DFT results

Crystal; Space group; Case; Method; Remark; Result
PrRh2Pb; Fm-3m; -; r²SCAN; 4f levels left out; calculated band gap 0.0 eV
CsWN2; Fd-3m; V(N)^{0}; r²SCAN; -; change of the net moment by a vacancy 0.00 μB
Sr4Ca3CdCo4(PO4)8; P1; -; r²SCAN+U; -; volume 13 Å³ per atom
diindium pentatelluride(I); Cc; Ga(i); the study of a defect (r²SCAN+rVV10, against HSE06's band edges); -; "defect's formation energy in mid-gap, under the growth that favours it 1.72 eV; interstitial's formation energy in mid-gap, from its element 0.76 eV"
half-Heusler HfCoBi(1 0 0) surface; -; spin-paired calculation; r²SCAN; may be polar; surface energy 2.0 J/m²
ScVO4 (scandium orthovanadate); Cmcm; ion: H, by: interstitial, directions: 1; r²SCAN (on a learned potential's structures, which DFT didn't relax again where its forces were small, with any size correction from that potential's own relaxations); -; migration barrier for interstitial H along the easiest path 0.116 eV
GeSi2O6; C2/c; -; r²SCAN (on a learned potential's structures, which DFT didn't relax again where its forces were small, with any size correction from that potential's own relaxations); here with no correction for the supercell's size; migration barrier for interstitial Cu along the easiest path 0.425 eV
CaTi7Co16Ge8; Fm-3m; -; r²SCAN; -; "largest atomic moment 1.15 μB; magnetisation 0.41 T; size of the spin polarisation at Fermi level 100 %; lead of parallel spins over the best other order 26 meV per magnetic atom"
GaAlSbAs; R3m; Ni(i); the study of a defect (r²SCAN, against HSE06's band edges); -; "defect's formation energy in mid-gap, under the growth that favours it 1.44 eV; interstitial's formation energy in mid-gap, from its element 0.89 eV"
Zr2Ni3; Fdd2; (101) surface; RPBE; -; "adsorption energy of H by RPBE -0.66 eV; adsorption energy of S by RPBE -2.88 eV; adsorption energy of H less that of S by RPBE 2.23 eV"
Y7GaCr8Te8O48; P-1; -; r²SCAN+U; -; volume 12 Å³ per atom
Cu6SnWS8(1 1 0) surface; P-4m2; -; r²SCAN; -; surface energy 0.4 J/m²
In3AsS3; Cm; -; r²SCAN; -; formation energy -0.6 eV per atom
Rh2Pt5(3 1 0) surface; C2/m; -; r²SCAN; -; surface energy 2.1 J/m²
Fe2O(PO4); C2/c; -; HSE06; -; magnetic moment 0.0 μB per atom
MoGe2 (molybdenum digermanide); P6_222; -; GGA-PBEsol; -; "mean surface energy of the equilibrium shape 1.506 J/m²; share of the equilibrium shape on its main form of face 52 %; flatness of the equilibrium shape 1; elongation of the equilibrium shape 1.07; sphericity of the equilibrium shape 0.96; formation energy of a 5 nm particle -0.024 eV per atom"
Zr16NiAs15; Im-3m; -; r²SCAN; -; magnetic moment 0.0 μB per atom
Pt6Si5; P21/m; (20-1) surface; RPBE; -; surface energy 1.3 J/m²
CuCdVO4; Cmcm; -; r²SCAN; -; "density 5.53 g/cm³; energy above competing phases 27 meV/atom; cohesive energy 4.77 eV/atom"
AgZn2GaS4(0 0 1) surface; I-42m; -; r²SCAN+rVV10; -; surface energy 0.8 J/m²
ZnNb12Se16; P-1; -; r²SCAN+rVV10; -; bulk modulus 83 GPa
Hg2Cd2ZnSe5; I-4m2; -; derived from HSE06, and from the study of doping limits (r²SCAN+rVV10, against HSE06's band edges); -; span between the two doping limits 1.31 eV
Sc36In18CN18; P3m1; no spin; r²SCAN; -; formation energy -1.2 eV per atom
Zr3PtN; Cmcm; -; r²SCAN; -; "density 9.36 g/cm³; energy above competing phases -24 meV/atom; cohesive energy 6.87 eV/atom; states at Fermi level 0.48 per eV per atom"
Co5Ga6; Immm; -; r²SCAN; -; "shear modulus 79 GPa; Young's modulus 201 GPa"
ScSi2 (scandium disilicide); I4_1/amd; -; r²SCAN; -; formation energy -0.5 eV per atom
Y5CS4; I4/m; -; GGA-PBEsol; -; "shear modulus 66 GPa; Young's modulus 163 GPa"
ScCd3(21-30) surface; P6_3/mmc; -; r²SCAN+rVV10; -; surface energy 1.1 J/m²
Na2Ti2Sb2O; I4/mmm; pH: 7; a Pourbaix diagram (r²SCAN+rVV10, with tabulated energies of ions and oxides); -; "driving force to decompose in water at pH 7 and 1.23 V 3.91 eV per atom; share of its atoms other than O and H that dissolve or leave as gas at pH 7 and 1.23 V 67 %; volume of the solids with oxygen that it turns into at pH 7 and 1.23 V, over its own 0.4"
CdC6O4N2H2; P21/c; -; r²SCAN+rVV10; -; bulk modulus 28 GPa
Y4SnN3; P6_3/mmc; -; r²SCAN+rVV10; -; calculated band gap 0.0 eV
TiTe5; Cmcm; -; r²SCAN+D3; -; "shear modulus 12 GPa; Young's modulus 30 GPa"